Calculated properties

| compound | space group | system | functional | remark | result | observed |
|---|---|---|---|---|---|---|
| Mn2MoN3 | Cm | - | DFT (r2SCAN) | - | net magnetic moment μ 0.00 Bohr magnetons per atom | - |
| CrAl2 | Cmcm | - | DFT (r2SCAN) | - | net magnetic moment μ 0.00 Bohr magnetons per atom | - |
| SrBr2Cl4 | Cmce | - | r²SCAN+rVV10 | - | crystal density 3.30 g/cm³; signed distance to the hull of all other phases (positive above) 49 meV per atom; energy of cohesion 2.73 eV atom⁻¹ | - |
| ZrRu2O7 | Cmmm | - | r²SCAN+rVV10 | - | net magnetic moment μ 0.00 Bohr magnetons per atom | - |
| MnReF6 | P2/c | - | r²SCAN+U | - | crystal density 5.30 g/cm³; signed distance to the hull of all other phases (positive above) 25 meV per atom | - |
| LaVP2 | C2/c | - | r²SCAN+rVV10 | - | crystal density 5.07 g/cm³; signed distance to the hull of all other phases (positive above) 63 meV per atom; energy of cohesion 5.38 eV atom⁻¹; DOS(EF) 0.21 per eV per atom | - |
| YIn3O6 | Ibca | - | DFT (r2SCAN) | - | formation energy per atom -2.33 eV atom⁻¹ | - |
| ZrMo2O7 | P-1 | - | r²SCAN+rVV10 | - | V/N 12.0 A^3/atom | - |
| ZrV2O6 | P21/c | - | r²SCAN+U | - | largest atomic magnetic moment 0.79 μB; spontaneous magnetization 0.25 T; E(lowest non-FM order) − E(FM) 1 meV per magnetic atom | - |
| HfMn2C2 | P-1 | - | DFT (r2SCAN) | - | crystal density 9.18 g/cm³; signed distance to the hull of all other phases (positive above) 69 meV per atom; energy of cohesion 6.02 eV atom⁻¹; DOS(EF) 0.35 per eV per atom | - |
| Ni3GeO5 | P21/c | - | r²SCAN+U | - | calculated minimum direct energy gap 2.48 eV | - |
| zinc gallium sulfide (ZnGa2S4) | Imma | (010) surface plane | DFT (r2SCAN) | perhaps lowered by a distortion | surface energy γ 0.05 J m-2 | - |
| scandium(III) fluoride (ScF3) | Pnna | - | DFT (r2SCAN) | - | V/N 16.2 A^3/atom | ScF3 (Pm-3m): volume = 16.15 Å³/atom (300 K, diffraction) |
| CaMnHf2Se6 | P2/m | - | DFT (r2SCAN) | - | formation energy per atom -1.53 eV atom⁻¹ | - |
| HgSnS | P21/m | (10-1) surface | r²SCAN+rVV10 | - | surface energy γ 0.23 J m-2 | - |
| SrCaMoO5 | P-1 | - | DFT (r2SCAN) | - | net magnetic moment μ 0.00 Bohr magnetons per atom | - |
| Fe3Co4Ga | Im-3m | double counting: fixed, bands: r2scan, kelvin: 600 | r²SCAN+DMFT at 600 K with a fixed double counting, paramagnetic | - | Eg (DMFT, paramagnetic) 0.0 eV; maximum persistent local moment μ_loc (one Cartesian component, paramagnetic DMFT) 2.46 μB; largest instantaneous local magnetic moment along one axis from DMFT 2.70 μB | - |
| CuCoIn2Se5 | Pm | - | r²SCAN+rVV10 | - | crystal density 5.74 g/cm³; energy of cohesion 3.55 eV atom⁻¹; DOS(EF) 0.374 per eV per atom | - |
| CdSnAs2 | Pna21 | (100) surface | r²SCAN+rVV10 | - | surface energy γ 0.62 J m-2 | - |
| Ti2CuSn | I4/mcm | - | DFT (r2SCAN) | the magnetic order is undecided | net magnetic moment μ 0.00 Bohr magnetons per atom | - |
| Co2FeSbO6 | R3 | - | r²SCAN+U | - | incompressibility 180 GPa | - |
| GeWTe3 | P1 | - | r²SCAN+rVV10 | - | V/N 27.3 A^3/atom | - |
| CoNi2P | I-4 | - | r²SCAN+rVV10 | - | net magnetic moment μ 0.00 Bohr magnetons per atom | - |
| TiNb4Te2S6 | P63/mmc | - | DFT (PBEsol) | - | crystal density 5.95 g/cm³; DOS(EF) 0.25 per eV per atom | - |